With GGA-PBEsol, we obtain for cubic Al₄As₃P (P4̄3m) an effective mass of electrons of 0.30 mₑ.

With PBE+D3(BJ), we obtain for a two-dimensional crystal of monoclinic HfSnS₂Se₂ (Pm) (layer count 2) (remark: doubtful) a work function of 5.83 eV.

Calculations on the (010) surface of Ta2NbTe6 (C2/m) (3.6 Å film) with r²SCAN yield an electronic density of states near the Fermi level (within about 0.2 eV) of 0.646 states/eV per atom.

With MACE-MPA-0+D3(BJ) (machine-learned potential), we obtain for a two-dimensional crystal of InGaS₂ (remark: doubtful: the cell and its end members may not have kept one structure) a mixing energy relative to isostructural InS and GaS sheets of 10.60 meV atom⁻¹.

With WC, we obtain for the (112̄0) rhombohedral ZnInAlO₄ surface (R3m) (film 6.6 angstroms in thickness) a conduction band minimum below the vacuum level of 4.47 eV.

Calculations on bismuth substituting for tellurium in a sheet of MoSTe (1/12 substitution) with SevenNet-l3i5 (machine-learned potential) yield a substitution energy of 0.74 eV.

With PBE0@PBE, we obtain for Ga substituting for Al (site 2 of 4) in kyanite (Al2SiO5) (P-1) (1 in 8) a calculated maximum gap around the Fermi energy of 8.044 eV and a calculated HOMO-LUMO gap of 8.044 eV. Measurements on undoped Al2SiO5 (kyanite, P-1) find a band gap of 9.4 eV (300 K, normal-incidence specular reflectance).

Calculations on the (112̄0) trigonal BAlN₂ surface (P3m1) (film 8.6 angstroms in thickness) with PBE+D4 yield an E_surf of 1.28 J m-2.

With PBE0, we obtain for trigonal Hg₃Zn₃TeSe₅ (P31m) a calculated band-gap energy of 1.48 eV.

With RPBE, we obtain for the (110) tetragonal copper indium ditelluride surface (I4̄2d) (film 4.4 angstroms in thickness) a calculated direct gap E_g,dir of 1.020 eV. In experiments on bulk CuInTe2 (I-42d), the band gap is 0.96 eV.

With DFT-LDA, we obtain for rhombohedral Pb₂SeTe (R3̄m) an atomic volume of 29.7 Å^3/atom.

With GGA-PBE, we obtain for the (112̄0) wurtzite cadmium(II) telluride surface (film 7.0 angstroms in thickness) a mean NN distance of 2.808 Å, a z_max − z_min of the slab's atomic positions of 5.017 Å and a shortest nearest-neighbor distance of 2.786 Å.

Calculations on vanadium substituting for molybdenum (site 2 of 2) in monoclinic W₂Mo₂SSe₇ (Cm) (doped with 12.5% vanadium) with DFT-LDA (remark: doubtful) yield a total magnetic moment per cell of 0.001 μB and a largest atomic spin magnetic moment of 0.000 μB.

With GGA-PBEsol, we obtain for the (110) Heusler ScCu₂In surface (Fm3̄m) (film 8.9 angstroms in thickness) an E_surf of 1.51 J m-2.

Calculations on GaAl2As3 (P3m1) with r²SCAN yield an E_f of -0.57 eV/atom.

Calculations on a two-dimensional crystal of trigonal SnSSe (P3̄m1) (layer count 2) with DFT-LDA yield a cleavage energy of 0.19 J m-2.

Calculations on orthorhombic FeNiB (Fmmm) with WC yield a magnetic moment of 0.54 μB/atom.

Calculations on the (111) surface of Mg3P2 (Pn-3m) (3.5 Å film) with GGA-PBE yield a conduction band minimum below the vacuum level of 3.06 eV.

Calculations on a two-dimensional crystal of monoclinic TiSnS₄ (P2/m) (layer count 2) with DFT-LDA yield a work function of 6.54 eV.

With r²SCAN+D3(BJ), we obtain for arsenic substituting for sulfur (site 5 of 7) in trigonal W₂Mo₂S₇Te (P3m1) (1/21 substitution) (remark: doubtful) a total magnetic moment per cell of 0.250 μB and a largest atomic spin magnetic moment of 0.036 μB.

Calculations on neutral lithium in an interstitial position in hexagonal In₂GaAlO₆ (P6̄m2) (supercell size: 30 atoms, reference: pure elements) with PBEsol+D3(BJ) (remark: doubtful: it includes the strain energy of another functional's geometry) yield a defect formation enthalpy ΔH_f of 0.14 eV.

With GGA-PBEsol, we obtain for the (10-10) surface of TaSiC2 (P63mc) (8.3 Å film) an electronic density of states near the Fermi level (within about 0.2 eV) of 0.206 states/eV per atom.

With GGA-PBE, we obtain for Ca substituting for Li in LiSr2CoN2 (P42/mnm) (1 in 4) a lattice parameter along the a axis of 5.503 Å, a c-axis length of 7.320 Å, an average distance from the dopant site to its 2 nearest neighbors of 2.239 Å and an atomic volume change ΔΩ/Ω_0 of 3.543 %.

With GGA-PBEsol, we obtain for the (110) orthorhombic InAlP₂ surface (Pmc2₁) (film 10.4 angstroms in thickness) a mean NN distance of 2.378 Å, a z_max − z_min of the slab's atomic positions of 8.543 Å and a shortest nearest-neighbor distance of 2.267 Å.